First-principles data

Calculations on cubic Ba$_{2}$ZrPbO$_{6}$ in Fm-3m ((111) plane strained biaxially by +0.75%) with PBE0@PBE yield a computed smallest direct gap of 4.595 eV.
Calculations on monoclinic Ag$_{2}$Al$_{2}$SeS$_{3}$ in C2 ((001) plane strained biaxially by -1.5%) with DFT-PBEsol yield a computed smallest direct gap of 1.692 eV.
Calculations on cubic Sr$_{2}$TiPbO$_{6}$ in Fm-3m with DFT-PBE yield a computed smallest direct gap of 1.912 eV.
With optB88-vdW, we obtain for monoclinic Li$_{2}$TiO$_{3}$ (lithium metatitanate) in C2/c ((001) plane strained biaxially by -2.4%) a computed smallest direct gap of 2.468 eV.
Calculations on a sheet of PdPtSe2S2 (+2.25% uniaxial strain along a shortest lattice vector, other dimensions held) with HSE06@PBE yield a computed smallest direct gap of 2.288 eV.
Calculations on Y2WO6 in Cmce with DFT-PBEsol yield a computed smallest direct gap of 0.620 eV.
With GW (G₀W₀@LDA), we obtain for orthorhombic YNbO$_{4}$ (yttrium niobate) in Cmmm (P = 12 GPa) a computed smallest direct gap of 4.067 eV. When YNbO4 (monoclinic fergusonite, C2/c) at ambient pressure is measured, the band gap is 4.55 eV (powder, UV-vis diffuse reflectance).
Calculations on a 2D form of As$_{2}$O$_{3}$ (arsenic trioxide) with HSE06@PBE yield a computed smallest direct gap of 5.463 eV.
Calculations on monoclinic MgSnO$_{2}$ in Pm (P = 7.5 GPa) with HSE06@PBE yield a computed smallest direct gap of 1.914 eV.
With HSE06@PBE, we obtain for tetragonal GaHfTaO$_{6}$ in P4$_{2}$nm (P = 7.5 GPa) a computed smallest direct gap of 4.385 eV.
Calculations on GeSi3C4 in P3m1 with HSEsol yield a computed smallest direct gap of 4.266 eV.
With DFT-PBEsol, we obtain for monoclinic TaNO in C2/m (under uniaxial strain of +1.6% in the [100] direction) a computed smallest direct gap of 2.354 eV. Experimentally, unstrained TaNO (C2/m) has a smallest direct gap of 2.59 eV (powder, optical).
With PBE0@PBE, we obtain for Zr2Br5Cl3 in P1 (-1.2% biaxial strain in the (010) plane) a computed smallest direct gap of 4.951 eV.
Calculations on tetragonal LiAlO$_{2}$ (lithium aluminate) in P4$_{1}$2$_{1}$2 with optB88-vdW yield a computed smallest direct gap of 4.619 eV.
With DFT-PBE, we obtain for hexagonal Zr$_{3}$Sn$_{3}$N$_{8}$ in P-6 (P = 10 GPa) a computed smallest direct gap of 1.037 eV.
With HSE06@PBE, we obtain for monoclinic MgCd$_{2}$ZnO$_{4}$ in Pm (under uniaxial strain of +2% in the [001] direction) a computed smallest direct gap of 2.005 eV.
Calculations on trigonal YLuO$_{3}$ in P3m1 with GW (G₀W₀@PBE) (remark: doubtful: the result may have an error that comes from the set-up or the analysis) yield a computed smallest direct gap of 4.460 eV.
Calculations on monoclinic Li$_{4}$H$_{3}$O$_{3}$Cl in P2$_{1}$/m with DFT-PBE yield a computed smallest direct gap of 4.686 eV.
With HSE06@PBE, we obtain for LiSbS3 in R3c a computed smallest direct gap of 1.155 eV.
Calculations on tetragonal In$_{3}$GaP$_{2}$As$_{2}$ in P-4m2 (sheared by +3% between the [100] and [001] axes) with DFT-PBE (remark: doubtful: the gap is so narrow that the bands may be crossed or inverted) yield a computed smallest direct gap of 0.058 eV.
With HSE06@PBE, we obtain for trigonal Ga$_{5}$Al$_{3}$N$_{8}$ in P3m1 a computed smallest direct gap of 3.826 eV.
With DFT-PBE, we obtain for tetragonal YScInN$_{3}$ in I4mm a computed smallest direct gap of 0.696 eV.
With GW (G₀W₀@PBEsol), we obtain for orthorhombic IrNbS in Pmn2$_{1}$ (remark: doubtful) a computed smallest direct gap of 1.081 eV.
With GW (G₀W₀@PBE), we obtain for zinc-blende GaN in F-43m (+2.25% uniaxial strain along [001]) a computed smallest direct gap of 2.295 eV. In experiments on unstrained GaN (β, F-43m), the band gap is 3.23 eV (300 K, direct).